inverse spinel zinc orthostannate (#91)
functional: HSE06 hybrid DFT
formation energy: -1.60 eV per atom

Mg2Pd5Cu (#55)
functional: r2SCAN meta-GGA
bulk modulus: 138 GPa

Sc3Zr5N8 (#166)
functional: r2SCAN meta-GGA
formation energy: -2.06 eV per atom

ScInS3 (#141)
functional: DD-r²SCANH with spin-orbit coupling
computed band gap: 2.80 eV

Ag3Cu3P2S8 (#1), substitutional cobalt on the silver site
functional: the study of a defect (r²SCAN, against HSE06's band edges)
defect's formation energy in mid-gap, under the growth that favours it: 0.90 eV

La2CrN3 (#71)
functional: r²SCAN+rVV10
magnetic moment: 0.00 μB per atom

ErZr3Ir2 (#26)
functional: r2SCAN meta-GGA
shear modulus: 35 GPa
Young's modulus: 95 GPa

Ag2CuFeO4 (#10)
functional: r²SCAN+U
shear modulus: 40 GPa
Young's modulus: 110 GPa

MgGa2GeN4 (#31)
functional: G₀W₀@r²SCAN
computed band gap by G0W0: 4.01 eV

Mg2Al2Se5 (#164)
functional: a hybrid's calculation of manganese's light (HSE06 ΔSCF on r²SCAN+U's structure, scaled to measurement)
energy of Mn²⁺'s emission: 1.739 eV

MnSnI4 (#12), scheme: MBD-FI, parts: layers
functional: HSE06+MBD-FI (on r²SCAN+rVV10's structures, with its gain from restacking)
exfoliation energy in HSE06+MBD-FI: 9.5 meV/Å²

lanthanum tungsten nitride (#161)
functional: r2SCAN meta-GGA
electronic permittivity by r2SCAN: 11.62

MoRh2(013) surface (#62)
functional: r2SCAN meta-GGA
work function: 4.55 eV

La2ReO5 (#87)
functional: HSE06 hybrid DFT
computed least direct gap: 2.15 eV

Pt3Sb2 (Ibam), (010) surface
functional: the study of adsorption in HSE06+D4 (starting from r²SCAN's structures)
adsorption energy of H by HSE06+D4: -0.29 eV
adsorption energy of CO by HSE06+D4: -1.08 eV
adsorption energy of H less that of CO by HSE06+D4: 0.79 eV

NaCuSn3 (#107)
functional: r2SCAN meta-GGA
density: 5.86 g/cm³
cohesive energy: 3.01 eV/atom
states at Fermi level: 0.237 per eV per atom